Computed values

With GGA-PBEsol, we obtain for Cl replacing N (ClN) (site 5 of 5) in Nb4TaN5 (Amm2, orthorhombic) (10% Cl substitution) a density of states within about 0.4 eV of the Fermi level of 0.235 states/eV per atom.
Calculations on a sheet of SnVTiS6 (Cm, monoclinic) (1 ML) with PBE+D3(BJ) yield a theoretical band gap of 0.0 eV.
Calculations on the (10-10) face of wurtzite aluminum antimonide (film thickness 11.3 Å) with MS2 (remark: doubtful: it includes the strain energy of another functional's geometry) yield a surface energy of 0.6 J/m².
Calculations on a neutral missing Al atom (VAl) in Al2Sc3N5 (C2/m, monoclinic) (30-atom supercell) with r2SCAN meta-GGA yield a mean outward shift of the defect site's first shell of neighbours of 0.168 Å and a largest shift of a host atom of 0.237 Å.
Calculations on a neutral N interstitial (N_i) in Nb2Li16N8O (R-3, rhombohedral) (27-atom supercell) with HSE06@PBE (remark: doubtful) yield a theoretical widest gap near the Fermi level of 1.945 eV.
With r²SCAN+SOC, we obtain for a neutral P vacancy (site 3 of 3) in TaNb3AsP3 (Cm) (24-atom cell) a density of states within about 0.4 eV of the Fermi level of 0.361 states/eV per atom.
Calculations on a neutral Ga-on-Al antisite (site 4 of 4) in GaAl4N5 (R3m) (40-atom cell) with GGA-PBEsol yield a mean outward shift of the defect site's first shell of neighbours of 0.045 Å and a largest shift of a host atom of 0.051 Å.
Calculations on a neutral interstitial H atom (H_i) in MoRuK2O6 (P4/mmm, tetragonal) (supercell size: 30 atoms, reference: pure elements) with AM05 (remark: doubtful: it includes the strain energy of another functional's geometry) yield a defect formation energy of -0.3 eV.
Calculations on a neutral H interstitial in SrN2 (I4/mmm) (24-atom cell) with GGA-PBE yield a density of states within about 0.4 eV of the Fermi level of 0.516 states/eV per atom.
Calculations on a neutral interstitial H atom (H_i) in molybdenum mononitride (P63/mmc, hexagonal) (32-atom supercell) with GGA-PBE yield a density of states within about 0.4 eV of the Fermi level of 0.422 states/eV per atom.
With DFT-LDA, we obtain for a (10-10) film of diniobium carbide (around 8 angstroms thick, outermost niobium swapped out for titanium) a net moment of 0.0 μB per atom.
Calculations on the (1 1 0) face of AlCo2Ta (P4/mmm, tetragonal) (film thickness 9.8 Å) with r2SCAN meta-GGA yield a work function of 4.6 eV.
Calculations on the (0 0 1) face of stishovite (silica) (film thickness 12.1 Å) with HSE06@PBE yield a theoretical band gap of 4.4 eV. Experimentally, bulk SiO2 (P42/mnm) has an optical gap of 8.75 eV (single crystal, 290 K, optical absorption threshold).
Calculations on the (1 0 0) face of rutile germanium dioxide (film thickness 11.2 Å) with PBE+D3(BJ) yield an electron affinity of 6.5 eV.
Calculations on a neutral missing S atom (VS) (site 5 of 8) in Mo2WNbS8 (P3m1, trigonal) (36-atom supercell) with rev-vdW-DF2 (remark: doubtful) yield a density of states within about 0.4 eV of the Fermi level of 0.237 states/eV per atom.
With GGA-PBE, we obtain for Mg2SO (P4/mmm, tetragonal) an energy of formation of -1.7 eV per atom.
Calculations on indium bismuthide (P4/nmm, tetragonal) with GGA-PBE (remark: doubtful) yield a mean Fermi velocity of 6.664 10⁵ m/s.
Calculations on Cu2Co3 (C2/m, monoclinic) with MEAM (force field) yield a lowest optical phonon at the zone centre (negative if imaginary) of 159.0 cm⁻¹.
Calculations on MoZrN2 (P-6m2, hexagonal) with MACE-MPA-0 (machine-learned potential) (remark: doubtful: it relaxed to a cell whose proportions differ from the given one's by over 8%) yield a shear modulus (Hill average) of 88.76 GPa, a Young's modulus (Hill average) of 235.0 GPa, an elastic constant C11 of 383.0 GPa, an elastic constant C12 of 214.5 GPa, an elastic constant C13 of 170.4 GPa and an elastic constant C33 of 228.2 GPa.
Calculations on Au3In (Pmmn) with WC (remark: doubtful: it includes the strain energy of another functional's geometry) yield an energy of formation of -0.1 eV per atom.
Calculations on RuFe (C2/m, monoclinic) with r2SCAN meta-GGA yield a theoretical band gap of 0.0 eV.
Calculations on NaAgGa2Br8 (Amm2) with PBE0 (remark: doubtful: it includes the strain energy of another functional's geometry) yield an energy of mixing from NaGaBr4 and AgGaBr4 in the Cmcm structure of 1.899 meV/atom.
Calculations on a sheet of cadmium chloride (at an in-plane biaxial strain of +0.8%) with PBE+D4 yield an electron affinity of 4.0 eV.
Calculations on a sheet of indium monotelluride (R3m, rhombohedral) (1 ML) with PBE+D3(BJ) yield a cleavage energy of 0.3 J/m².